First-principles data

[AM05] CoFe2Ni2 in R3m: mean density of states in a window of roughly ±0.2 eV centred on EF = 1.128 states/eV per atom, spin polarization near EF = -60.57 %, maximum local spin moment = 2.434 μB
[r²SCAN+rVV10] Bi3Hg in I4/mmm (remark: doubtful): mean density of states in a window of roughly ±0.2 eV centred on EF = 0.489 states/eV per atom
[WC] rutile hafnium(IV) oxide: calculated VBM–CBM gap = 3.89 eV [measured: HfO2 (amorphous): band gap = 5.7 eV (electron energy loss spectroscopy)]
[DFT (LDA)] AlAsInSb in P3m1 (remark: without LO-TO splitting): highest phonon wavenumber at q = 0 (without LO–TO splitting) = 344 cm-1
[SevenNet-l3i5 (machine-learned potential)] Na4OI2 in I4/mmm: lowest optical phonon frequency at Γ (imaginary shown as negative) = 52.36 cm-1
[DFT-r2SCAN] plattnerite (plumbic oxide) (remark: without LO-TO splitting): highest phonon wavenumber at q = 0 (without LO–TO splitting) = 637 cm-1 [measured: highest zone-centre phonon = 653 cm⁻¹ (Raman)]
[DFT-PBE] LiNSr in P42/mmc: bulk modulus = 55 GPa
[HSE06@PBE] HfZrSi2O8 in I-4m2, +2% biaxial strain in the (110) plane: calculated VBM–CBM gap = 6.79 eV